Simulation summary

Formula  Space group  System  Method  Volume [Å³/atom]  experiment
rock-salt NaBr  -  ε_biax = +0.75% in the (111) plane  PBE  27.5  unstrained NaBr (Fm-3m): volume 26.65 Å³/atom (305 K, diffraction)
Zn2GaSi  #225  at 8 gigapascals  MACE-MPA-0 (machine-learned potential)  15.1  -